Task: estimate the GGA-PBE result for elemental silicon (Si) (pressurized to 8 GPa).
Answer: bulk modulus B 121 GPa
In experiments on Si (diamond, Fd-3m) at ambient pressure, the bulk modulus is 99 GPa.

Q: What does optB88-vdW give for TiRbCsF$_{6}$ (P3m1)?
A: The computed E$_{g}$^dir is 4.941 eV.

Task: estimate the GLLB-SC result for LiBaGaP2 (I-4m2).
Answer: computed band gap 1.4 eV

Q: What does Tersoff (force field) give for hexagonal-diamond germanium ([11$\bar{2}$0] axis strained uniaxially by +1%)?
A: The strain energy per atom is 1.007 meV per atom and the stress along the uniaxial loading direction (positive for tension) is 1.428 GPa.

Q: What does PET-OMat-S (machine-learned potential) give for Ni3N (P6322) (-1% biaxial strain in the (0001) plane)?
A: The volume per atom is 10 A^3/atom.

Q: What does HSE give for ordered PbZr$_{0.5}$Ti$_{0.5}$O$_{3}$ (Pmm2)?
A: The computed band gap is 3.7 eV.

Q: What does PET-MAD-S 1.6 (machine-learned potential) give for B2 rhodium aluminide (pressurized to 2.5 GPa)?
A: The volume per atom is 13 A^3/atom.

Task: estimate the GGA-PBEsol result for Bi$_{3}$Sb (Pm).
Answer: VRH shear modulus G 17.29 GPa, Young's modulus E in the Hill approximation 45.34 GPa, VRH Poisson's ratio 0.311, polycrystalline P-wave velocity 2.606 km s⁻¹, polycrystalline transverse sound velocity 1.365 km s⁻¹ and Debye temperature derived from elastic moduli 141.0 K

Task: estimate the r²SCAN result for ordered Ge$_{0.5}$Si$_{0.5}$SSe (P1) (ordered P1 structure with 58% unlike-atom pairs).
Answer: conduction-band effective mass 0.80 m_e

Q: What does SevenNet-l3i5 (machine-learned potential) give for ZrMg$_{4}$SiO$_{8}$ (C2/m)?
A: The VRH shear modulus G is 68.14 GPa, the Young's modulus E in the Hill approximation is 175.8 GPa, the VRH Poisson's ratio is 0.290, the polycrystalline P-wave velocity is 7.920 km s⁻¹, the polycrystalline transverse sound velocity is 4.306 km s⁻¹ and the Debye temperature derived from elastic moduli is 640.8 K.

Q: What does PET-MAD-S 1.6 (machine-learned potential) give for MoCr$_{3}$O$_{12}$ (P4mm) (remark: without LO-TO splitting)?
A: The highest phonon wavenumber at q = 0 (without LO–TO splitting) is 1034 cm^-1.

Q: What does r2SCAN0 give for ordered Sc$_{0.5}$In$_{0.5}$N (P4/mmm) ([110] axis strained uniaxially by -1%)?
A: The computed E$_{g}$^dir is 3.035 eV.

Task: estimate the r²SCAN result for ordered W$_{0.5}$Mo$_{0.5}$O$_{3}$ (Amm2) ([010] axis strained uniaxially by -1.5%).
Answer: conduction-band effective mass 0.44 m_e

Task: estimate the PBE+D3 result for 1T-SnSe2 (P-3m1) (+0.5% uniaxial strain along [11-20]) (remark: without LO-TO splitting).
Answer: highest phonon wavenumber at q = 0 (without LO–TO splitting) 237 cm^-1

Q: What does GGA-PBE give for AlCuMo (Imma) (pressurized to 12 GPa)?
A: The computed band gap is 0.0 eV.

Q: What does GGA-PBE give for WMo3Co4 (P-6m2)?
A: The crystallographic density D$_{x}$ is 11.04 g/cm^3, the mean NN distance is 2.619 Å, the unit-cell edge length a is 2.702 Å, the lattice parameter c is 16.84 Å and the average of the 12 shortest interatomic distances from the Co site is 2.661 Å.

Q: What does GGA-PBEsol give for ScIn3N4 (Pm-3m) (-4.5% biaxial strain in the (001) plane)?
A: The volume per atom is 12 A^3/atom.

Q: What does GGA-PBE give for ordered Mg$_{0.5}$Zn$_{0.5}$Se (R$\bar{3}$m) (pressurized to 0.5 GPa)?
A: The computed band gap is 0.3 eV.

Q: What does LDA give for Ba2SrCaTi4O12 (I4/mmm) (-2% biaxial strain in the (110) plane)?
A: The volume per atom is 11 A^3/atom.

Task: estimate the r²SCAN result for antiperovskite PbCa$_{3}$O (Pm$\bar{3}$m) ([110] axis strained uniaxially by -1%).
Answer: computed E$_{g}$^dir 0.145 eV

Task: estimate the EAM (force field) result for Ni$_{5}$Pt$_{4}$Fe$_{3}$ (Amm2) ((010) in-plane biaxial strain of +3%).
Answer: volume per atom 12 A^3/atom

Task: estimate the GGA-PBEsol result for Si$_{4}$C$_{3}$Ge (Pm) ((001) in-plane biaxial strain of -1%).
Answer: unit-cell edge length a 5.354 Å, lattice parameter b 3.155 Å, lattice parameter c 5.834 Å, crystallographic density D$_{x}$ 3.725 g/cm^3, mean NN distance 1.942 Å and distance from silicon to the closest atom in its first coordination shell 1.849 Å

Q: What does GGA-PBE give for NiMnO$_{2}$ (Fd$\bar{3}$m) (remark: not the ground state; doubtful)?
A: The average DOS within approximately ±0.4 eV of the Fermi level is 1.064 states/eV per atom, the electron spin polarization in an energy window around E$_{F}$ is -18.00 % and the largest on-site spin moment is 3.827 μ_B.

Q: What does PBE+U give for Cr$_{2}$Y$_{2}$BaO$_{7}$ (C2/m)?
A: The unit-cell edge length a is 5.631 Å, the lattice parameter b is 19.52 Å, the lattice parameter c is 5.576 Å and the lattice angle β of the conventional cell is 90.20 deg.

Task: estimate the GFN1-xTB (tight binding) result for hexagonal diamond elemental tin.
Answer: single-crystal elastic constant C44 17.83 GPa, VRH Poisson's ratio 0.340, estimated Vickers hardness (empirical correlation) 3.130 GPa, polycrystalline P-wave velocity 3.869 km s⁻¹, polycrystalline transverse sound velocity 1.905 km s⁻¹ and Debye temperature derived from elastic moduli 195.6 K
Measurements on Sn (I41/amd) find a Poisson's ratio of 0.33 (293 K, annealed), a longitudinal speed of sound of 3.32 km/s (298 K) and a transverse speed of sound of 1.67 km/s (polycrystal, 295 K). Measurements on Sn (body-centred tetragonal, I41/amd) find a Knoop hardness of 7 kgf/mm². Measurements on Sn (metallic, I41/amd) find a Debye temperature of 200 K.

Q: What does GGA-PBE give for wurtzite SiGe (P63mc)?
A: The computed band gap is 0.4 eV.
Experiment gives Si0.5Ge0.5 (alloy, amorphous) an optical gap of 1.45 eV (film, hydrogenated a-Si,Ge:H, about 50 at.% Ge, glow discharge, Tauc plot).

Task: estimate the rev-vdW-DF2 result for PbSi$_{3}$C (C2/m) (pressurized to 8 GPa).
Answer: volume per atom 17 A^3/atom

Task: estimate the r2SCAN+D4 result for InNaBr$_{4}$ (P3m1) ([11$\bar{2}$0] axis strained uniaxially by -1.5%).
Answer: lowest optical phonon frequency at Γ (imaginary shown as negative) 35.57 cm^-1

Q: What does GGA-PBE give for D03 triiron aluminide?
A: The net magnetic moment μ is 1.6 Bohr magnetons per atom.
In experiments on it, the saturation moment per atom is 1.3 μB.

Task: estimate the GGA-PBE result for LuIn3 (Pm-3m).
Answer: bulk modulus B 56 GPa

Task: estimate the MACE-MPA-0 (machine-learned potential) result for ordered Hf$_{0.25}$Zr$_{0.25}$Ti$_{0.5}$Si (Pm).
Answer: VRH shear modulus G 95.30 GPa, Young's modulus E in the Hill approximation 237.3 GPa, VRH Poisson's ratio 0.245, polycrystalline P-wave velocity 6.782 km s⁻¹, polycrystalline transverse sound velocity 3.941 km s⁻¹ and Debye temperature derived from elastic moduli 514.9 K

Q: What does MACE-MPA-0 (machine-learned potential) give for Ti2NbHfO8 (Cmm2) (under uniaxial strain of +2% in the [100] direction)?
A: The strain energy per atom is 4.143 meV per atom and the stress along the uniaxial loading direction (positive for tension) is 5.642 GPa.